DFT results

indium(II) selenide, 2D sheet, uniaxial strain εxx = +2%, x ∥ shortest lattice vector / rSCAN / theoretical electronic band gap: 1.91 eV
Ba2ZrTiO6 [Fm-3m] / PBEsol / theoretical minimum direct band gap: 2.130 eV
HfZr₂N₃ [#11] / PET-MAD-S 1.6 (machine-learned potential) / K0: 211 GPa
Mn₃SSe₂ [#12], biaxial ε∥ = +4.5%, (010) plane / PBEsol / theoretical electronic band gap: 0.19 eV
RuCo₃Si₈ [#166] / r2SCAN / electronic density of states near the Fermi level (within about 0.4 eV): 0.321 states/eV per atom
Mo₃SSe₃Te₂, 2D sheet, under an in-plane biaxial strain of +0.5% / PBEsol / mean distance to the closest neighbouring atom: 2.516 Å / out-of-plane distance between the outermost atoms: 3.673 Å / shortest bond length from Te to its first coordination sphere: 2.690 Å / maximum first-shell Te–neighbour separation r_max: 2.710 Å
WMoS₂Se₂, 2D sheet, under an in-plane biaxial strain of +0.8% / r2SCAN+rVV10 (remark: doubtful) / E_vac − E_VBM: 5.59 eV
ZrV5CN5 [P3m1], +1% biaxial strain in the (0001) plane / PET-OMat-S (machine-learned potential) / average volume per atom: 9.4 Å^3/atom
NaTl-type LiCd [Fd-3m] / PBEsol / density: 5.491 g/cm3 / mean distance to the closest neighbouring atom: 2.862 Å / lattice parameter along the a axis: 6.610 Å / ⟨d⟩ from the Cd site to its 8 NNs: 2.862 Å; vs lab value: a = 6.7 Å (289 K, X-ray diffraction)
CO2 [Ima2], +1% biaxial strain in the (010) plane / MACE-MPA-0 (machine-learned potential) / E(ε) − E(0): 1.705 meV per atom / mean in-plane stress (negative in compression): 2.798 GPa
GaAl₂As₃ [#156], biaxial ε∥ = -2%, (112̄0) plane / r2SCAN / lattice parameter along the a axis: 3.965 Å / lattice parameter c: 19.25 Å / density: 4.345 g/cm3 / mean distance to the closest neighbouring atom: 2.423 Å / shortest bond length from Ga to its first coordination sphere: 2.424 Å / maximum first-shell Ga–neighbour separation r_max: 2.449 Å
InBiS2 [P-6m2], at 6 GPa / PBE / average volume per atom: 25.7 Å^3/atom
eta-AuSn₄ [#68] / PBE / theoretical electronic band gap: 0.00 eV
layered α-lithium aluminium oxide / SevenNet-0 (machine-learned potential) / formation energy from the elements: -2.76 eV per atom; vs lab value: LiAlO2 (phase not stated): formation enthalpy = -1188.7 kJ/mol (298 K)
RuNi₆Al [#123], -0.8% axial strain in the [110] direction / PBE / theoretical electronic band gap: 0.00 eV
CdHgS₂ [#115], biaxial ε∥ = -2.25%, (001) plane / Stillinger-Weber (force field) / average volume per atom: 24.4 Å^3/atom
Cs₂AgCrCl₆ [#164], -1% axial strain in the [112̄0] direction / PBE / largest atomic spin magnetic moment: 2.865 μ_B / E(ε) − E(0): 0.250 meV per atom / stress along the uniaxial loading direction (positive for tension): -0.181 GPa
cubic tricesium antimonide, at p = 2 GPa / PBE / electron effective mass: 0.35 mₑ
Bi₂MnGeTe₅ [#156] / rev-vdW-DF2 / formation energy from the elements: -0.13 eV per atom
zinc-blende indium monophosphide [#216] / HSE06@PBE / theoretical minimum direct band gap: 1.076 eV; vs lab value: band gap = 1.34 eV (zinc blende, 300 K)
BiSbS₃, 2D sheet / PBE / electron affinity χ: 5.18 eV
BaAu₄P₂ [#166] / PBE / electronic density of states near the Fermi level (within about 0.2 eV): 0.228 states/eV per atom
Te₂MoO₉ [#65] / PW91 / formation energy from the elements: -1.21 eV per atom
GeBi₂Te₄ [#119] / PBEsol (remark: without LO-TO splitting) / highest-frequency Γ mode without LO–TO splitting: 104 cm-1; vs lab value: GeBi2Te4 (R-3m): highest zone-centre phonon = 152 cm⁻¹ (single crystal, 300 K, Raman scattering)
Zr₂S₃Se [#156] / rSCAN / theoretical minimum direct band gap: 1.274 eV
HfZr₃O₈ [#115], biaxial ε∥ = +0.75%, (001) plane / PET-OMat-S (machine-learned potential) / E(ε) − E(0): 2.157 meV per atom / mean in-plane stress (negative in compression): 3.967 GPa
Mo₂SSe₃ [#10], shear strain of +3% between the [010] and [001] directions / r2SCAN+D3(BJ) / E(ε) − E(0): 0.946 meV per atom / shear stress τ: 0.489 GPa
ScAlGaN₃ [#15] / PBE / formation energy from the elements: -0.95 eV per atom
K₂Mn₉O₁₉ [#12] / PBE+U / formation energy from the elements: -1.63 eV per atom
La₂ScAlO₆ [#123], at p = 6 GPa / HSE06 / theoretical electronic band gap: 4.37 eV
cesium strontium bromide [#62], -2.25% axial strain in the [010] direction / PBEsol / average volume per atom: 39.2 Å^3/atom
WMoO6 [P4/n], +1% biaxial strain in the (001) plane / TPSS (remark: doubtful) / average volume per atom: 14.4 Å^3/atom